Calculated properties

Within r²SCAN, of the electrons alone, at long wavelengths, Nb1 O8 U1 V1 (P-1) is found to have a double refraction of 0.271 and an index of refraction (n) of 2.451.

Within DFT (LDA), fluorite-type PtGa2 (compare: mixture) is found to have a DFT-LDA bandgap Eg of 0.00 eV. Measurements on it find a band gap of 0 eV (CaF2 type, a metal, no gap).

Bi1 Ca1 Cl1 S2 (C2/m) was studied in r²SCAN+rVV10, where its frequency of the highest optical mode at q = 0 neglecting LO–TO splitting equals 309 cm^-1, its Raman shift of the most intense peak equals 294 cm^-1, its Raman efficiency of the most intense line above 50 cm⁻¹ equals 768.6 10⁻⁹ per cm and steradian, its differential Raman cross-section per unit volume summed over all non-LO lines above 50 cm⁻¹ equals 2573.3 10⁻⁹ per cm and steradian and its integrated intensity of the dominant Raman line normalised to the sum over all lines above 50 cm⁻¹ (LO lines excluded) equals 30 %.

Within DFT (r2SCAN), Li1 O3 Sb1 (Pnma) is found to have a volume of 10.2 Å³/atom. Measurements on Li1 O3 Sb1 (Pnna) find a volume of 10.78 Å³/atom (diffraction).

Al1 Ge1 Y1 (Cmcm) was studied in r²SCAN with the coupling to phonons, where its γ (r2SCAN) equals 2.50 mJ/(mol K²).

1T-ZrTe2 was studied in DFT (r2SCAN), where its ΔHf equals -1.07 eV per atom. Experiment gives it a formation enthalpy of -294.1 kJ/mol (powder, 298.15 K, fluorine combustion calorimetry).

Heusler LaAg2In was studied in DFT (r2SCAN), where its volume equals 23.3 Å³/atom. Experiment gives it a volume of 22.90 Å³/atom (diffraction).

Within a relaxation time of 10 fs in r²SCAN with spin-orbit coupling, Ba1 K1 P1 (F-43m) (temperature: 300, doping: 20) is found to have an n-type PF_max (300 K, τ = 10 fs) of 29.2 μW/(cm K²) and a maximum p-type power factor at 300 K (τ = 10 fs) of 31.1 μW/(cm K²).

Within r²SCAN+D4, ICl (P63/m) is found to have a magnetic moment per atom of 0.00 μB/atom.

ordered Sr0.5Ca0.5Cu (P63mc) was studied in DFT (r2SCAN), where its volume equals 28.8 Å³/atom.

Au1 Li1 Na2 Te2 (P-6m2) was studied in r²SCAN+rVV10, where its magnetic moment per atom equals 0.00 μB/atom.

Na3 O4 V1 (P-43m) (temperature: 300) was studied in Boltzmann equation in r²SCAN, where its lattice thermal conductivity (κxx + κyy + κzz)/3 at 300 K in r2SCAN equals 6.8 W m-1 K-1.

Within DFT (r2SCAN), B2 O12 Rb3 V3 (P31m) is found to have a ΔHf of -2.48 eV per atom.

Within PBEsol, for the best-conducting or the mean polarisation, C1 Ti3 Zn1 (Pm-3m) (wavelength: 633, thickness: 10) (remark: above a zero of ε1 at 0.59 eV that is too damped to count) is found to have a first plasmon energy Ep (best-conducting or mean polarisation) of 15.69 eV.

Br2 Sr1 (Pca21) was studied in DFT (r2SCAN) (remark: without LO-TO splitting), where its ω_max(Γ) equals 149 cm^-1.

half-Heusler TiIrSn was studied in r²SCAN, from the optical spectrum, where its free-carrier plasma frequency ωp equals 3.06 eV.